First-principles data

According to PBEsol+U+SOC, a sheet of NpO2F2 (parallel-stacked bilayer, O on top of O) has a maximum spin magnetic moment on a single atom of 1.089 μB and a maximum magnitude of the site-projected orbital moment of 1.922 μB. At the r2SCAN meta-GGA level, hexagonal InPd2CoSb (P-6m2, hexagonal) (remark: doubtful) shows a maximum spin magnetic moment on a single atom of 0.861 μB. At the HSE12s level, cubic Ni8N (Fm-3m, cubic) shows a maximum spin magnetic moment on a single atom of 1.158 μB. At the HISS level, Gd2VAsO8 (I-4m2) (1 + 1 superlattice) shows a maximum spin magnetic moment on a single atom of 6.941 μB. At the DFT (PBEsol) level, CrMnO4 (Cmcm) (remark: not the ground state) shows a maximum spin magnetic moment on a single atom of 3.585 μB. According to HSE06 hybrid DFT, tetragonal CuEuSeF (P4/nmm, tetragonal) has a maximum spin magnetic moment on a single atom of 6.714 μB. According to DFT (PBEsol), trigonal ZnMnSr2O2SeS (P3m1, trigonal) (2/2 SL) has a maximum spin magnetic moment on a single atom of 4.198 μB and a median energy of optical transitions of 5.928 eV. At the HSE06 hybrid DFT level, Ag2AlFeCl6I2 (P1) (2 + 2 superlattice) shows a maximum spin magnetic moment on a single atom of 3.965 μB. According to LDA (VWN), a sheet of CrSCl has a maximum spin magnetic moment on a single atom of 2.795 μB. According to r2SCAN meta-GGA, hexagonal LaCmCl6 (P-6, hexagonal) has a maximum spin magnetic moment on a single atom of 6.525 μB. According to PBEsol0, trigonal MnCuNaTe2 (P3m1, trigonal) has a maximum spin magnetic moment on a single atom of 4.464 μB. According to SOGGA, tetragonal Ga2CoMgSr (P4/mmm, tetragonal) (remark: doubtful) has a maximum spin magnetic moment on a single atom of 0.087 μB. According to r2SCAN meta-GGA, Cs2MnCdBr6 (P-3m1) (1 + 1 superlattice) has a maximum spin magnetic moment on a single atom of 4.611 μB. According to HSE06 hybrid DFT, WMnO4 (Cmcm) (remark: not the ground state) has a maximum spin magnetic moment on a single atom of 4.581 μB. In experiments on WMnO4 (P2/c), the ordered moment is 4.42 μB (for Mn). At the DFT (PBEsol) level, trigonal MnCuNaTeSe (P3m1, trigonal) (2/2 SL) shows a maximum spin magnetic moment on a single atom of 4.118 μB. According to r2SCAN meta-GGA, orthorhombic MnCaO2 (Pmmn, orthorhombic) (4/4 SL) (remark: not the ground state) has a maximum spin magnetic moment on a single atom of 4.540 μB. At the TASK level, tetragonal SnVO4 (P-42_1m, tetragonal) (2/2 SL) shows a maximum spin magnetic moment on a single atom of 1.147 μB. At the r2SCAN meta-GGA level, triclinic W2MnMgO8 (P-1, triclinic) (2/2 SL) (remark: not the ground state) shows a maximum spin magnetic moment on a single atom of 4.257 μB. At the PBEsol+SOC level, Nd2O3 (P-3m1) shows a maximum spin magnetic moment on a single atom of 2.787 μB and a maximum magnitude of the site-projected orbital moment of 1.868 μB. In the lab, it shows an ordered moment of 1.87 μB (for Nd, give or take 0.1, at 0.28 K, by neutron diffraction, on a polycrystal). At the rev-vdW-DF2 level, monoclinic PtMnS4 (C2/m, monoclinic) shows a maximum spin magnetic moment on a single atom of 2.761 μB. According to r2SCAN meta-GGA, orthorhombic Mn2WCrO8 (Amm2, orthorhombic) (1/1 SL) has a maximum spin magnetic moment on a single atom of 4.139 μB. According to r2SCAN meta-GGA, tetragonal Fe2WMoTa4 (P4/mmm, tetragonal) (2/2 SL) (remark: doubtful: differences from other cells or methods may come from unequal k-meshes, smearings or other settings) has a maximum spin magnetic moment on a single atom of 1.828 μB. According to rev-vdW-DF2+SOC, monoclinic TiHfI5Br (Cm, monoclinic) (1/1 SL) (remark: doubtful: the k-mesh, or the interpolation on it, may be too coarse) has a maximum spin magnetic moment on a single atom of 0.667 μB. At the HSE06 hybrid DFT level, rhombohedral SmLiTeSe (R3m, rhombohedral) (1/1 SL) shows a maximum spin magnetic moment on a single atom of 4.978 μB. At the DFT (PBEsol) level, monoclinic CuFeSr2O4 (C2/m, monoclinic) (2/2 SL) (remark: not the ground state) shows a maximum spin magnetic moment on a single atom of 2.402 μB. According to r2SCAN meta-GGA, hexagonal LaCmBr3Cl3 (P-6, hexagonal) (1/1 SL) has a maximum spin magnetic moment on a single atom of 6.539 μB. According to HSE06 hybrid DFT, monoclinic Bi2EuSrBa (P2/m, monoclinic) (1/1 SL) has a maximum spin magnetic moment on a single atom of 6.742 μB. According to AM05, cubic Co2Ta (Fd-3m, cubic) (remark: doubtful: the smearing may have much effect on the result) has a maximum spin magnetic moment on a single atom of 0.001 μB. According to DFT (PBEsol), tetragonal ErPS4 (I4_1/amd, tetragonal) has a maximum spin magnetic moment on a single atom of 2.688 μB. According to AM05, Y2Co3RuSi4 (P-4m2) (remark: doubtful) has a maximum spin magnetic moment on a single atom of 0.115 μB. According to r2SCAN meta-GGA, Heusler Co2FeGe has a maximum spin magnetic moment on a single atom of 3.143 μB, a Voigt-Reuss-Hill Poisson ratio ν_VRH of 0.291, a polycrystalline longitudinal sound velocity of 6.277 km s⁻¹, a polycrystalline transverse sound velocity of 3.407 km s⁻¹ and a Debye temperature from elastic constants of 500.1 K. At the LC-ωPBE level, monoclinic Gd2RbKSe2S2 (Pm, monoclinic) (2/2 SL) shows a maximum spin magnetic moment on a single atom of 6.992 μB.